Simulation summary

Task: estimate the PET-OMat-S+D3(BJ) (machine-learned potential) result for cubic BaTiO3 (remark: without LO-TO splitting).
Answer: highest-frequency Γ mode without LO–TO splitting 464 cm^-1
Experimentally, BaTiO3 (tetragonal perovskite, P4mm) has a highest zone-centre phonon of 520 cm⁻¹ (powder, 300 K, Raman spectroscopy).

Q: What does DFT (PBEsol) give for trigonal Mo4SeTe7 [P3m1] (under uniaxial strain of +0.5% in the [1-100] direction)?
A: The average electron effective mass is 0.80 m_0.

Q: What does DFT (PBE) give for hexagonal TiMoN2 [P-6m2] (-1% biaxial strain parallel to (0001))?
A: The density of states N(E) averaged over approximately EF ± 0.2 eV is 0.323 states/eV per atom and the ⟨vF⟩ is 2.126 10⁵ m/s.

Q: What does PBE+D3(BJ) give for hexagonal SbTaSe4 [P-6m2]?
A: The density of states N(E) averaged over approximately EF ± 0.2 eV is 0.635 states/eV per atom.

Q: What does HSE06@PBE give for monoclinic Na3AgH4O4 [Cm] (under uniaxial strain of -2.25% in the [010] direction)?
A: The computed minimum direct energy gap is 2.963 eV.

Task: estimate the DFT (PBEsol) result for KH [Fm-3m].
Answer: lattice parameter a 5.574 angstrom, ρ 1.538 g/cm3 and mean NN distance 2.787 angstrom
Experimentally, it has a = 5.71 Å (powder, 300 K) and a density of 1.43 g/cm³ (B1).

Q: What does DFT (PBE) give for monoclinic Fe2Co3Ni [Cm] (+1.5% biaxial strain parallel to (100)) (remark: doubtful)?
A: The energy relative to the unstrained structure is 4.486 meV atom⁻¹.

Task: estimate the DFT (PBEsol) result for triclinic ScGaGeSiO7 [P1] (-2% biaxial strain parallel to (001)).
Answer: energy relative to the unstrained structure 6.774 meV atom⁻¹ and mean in-plane stress σ∥ (positive = tensile) -4.876 GPa

Q: What does DFT (PBE) give for Cu2CoAl [P-3m1]?
A: The density of states N(E) averaged over approximately EF ± 0.4 eV is 0.689 states/eV per atom and the maximum local spin moment is 1.710 μB.

Q: What does DFT (PBEsol) give for Cd4SSeTe2 [Pm] (-2.4% biaxial strain in the (001) plane)?
A: The volume is 29.6 Å^3/atom.

Task: estimate the HSE06@PBE result for monoclinic GaAlN2 [Cm] (-1.2% biaxial strain parallel to (100)).
Answer: computed bandgap 4.22 eV

Q: What does DFT (PBEsol) give for cubic Ta6GeSi [Pm-3] (-1% biaxial strain parallel to (110))?
A: The volume is 16.3 Å^3/atom.